Computed values

- Hf2In2N in R-3m, no. 166: rev-vdW-DF2 density of states within about 0.2 eV of the Fermi level 0.369 states/eV per atom
- zinc telluride in P6422, no. 181: PBEsol volume 25.1 Å³/atom; vs expt.: ZnTe (F-43m): volume 28.22 Å³/atom (diffraction)
- KPbSb in P63mc, no. 186: LDA bulk modulus 24 GPa
- hafnium germanate in I41/amd, no. 141: r²SCAN lattice constant a 6.671 Å, lattice constant c 6.258 Å, density 7.516 g/cm³, mean distance to the nearest neighbour 1.804 Å, mean distance from Ge to its 4 nearest neighbours 1.742 Å
- Ag2In in Cmcm, no. 63, +1.5% biaxial strain in the (001) plane: r²SCAN (remark: doubtful: the k-mesh, or the interpolation on it, may be too coarse) strain normal to the (001) plane -1.261 %
- InBi2O4Br in P4/mmm, no. 123: MACE-MPA-0 (machine-learned potential) lowest optical phonon at the zone centre (negative if imaginary) 28.88 cm⁻¹
- NbIrCo in P63/mmc, no. 194, at 8 GPa: PET-OMAD-S (machine-learned potential) lowest optical phonon at the zone centre (negative if imaginary) 117.8 cm⁻¹
- YTaAs in I4/mmm, no. 139, +2.25% biaxial strain in the (001) plane: HSE06 (remark: doubtful: the k-mesh, or the interpolation on it, may be too coarse) density of states within about 0.2 eV of the Fermi level 0.509 states/eV per atom
- LuCo2Ge2 in I4/mmm, no. 139: HISS density of states within about 0.2 eV of the Fermi level 0.191 states/eV per atom
- LiZrIrSn in F-43m, no. 216: WC volume 16.6 Å³/atom
- ordered Cd0.75Zn0.25S0.75Te0.25 in Pm, no. 6: HSE06 (remark: without LO-TO splitting) highest zone-center phonon frequency 294 cm-1
- ordered RbKAgAs0.5P0.5 in Pm, no. 6: PET-MAD-S 1.6 (machine-learned potential) shear modulus (Hill average) 11.08 GPa, Young's modulus (Hill average) 28.56 GPa, highest zone-centre vibration of the computed cell 286.0 cm⁻¹, energy of mixing from RbKAgP and RbKAgAs in the P21/m structure -0.131 meV/atom, Poisson's ratio (Hill average) 0.288, longitudinal speed of sound in a polycrystal 3.098 km/s
- ZrSHCl in R3m, +2.4% uniaxial strain along [1-100]: DD-r2SCANH computed band gap 3.24 eV
- Hf3TiCN3 in Pm-3m, no. 221: PBEsol Poisson's ratio (Hill average) 0.225, longitudinal speed of sound in a polycrystal 6.633 km/s, transverse speed of sound in a polycrystal 3.952 km/s, elastic Debye temperature 582.3 K
- tantalum hemicarbide in R-3m, no. 166: PBEsol (remark: doubtful) Drude plasma energy (mean over directions) 4.381 eV, Drude plasma energy (along c) 4.577 eV, resistivity times mean free path, ρλ (along c) 9.849 10⁻¹⁶ Ω m²
- CdInGaTe4 in I-4, no. 82: PBEsol lowest optical phonon at the zone centre (negative if imaginary) 46.85 cm⁻¹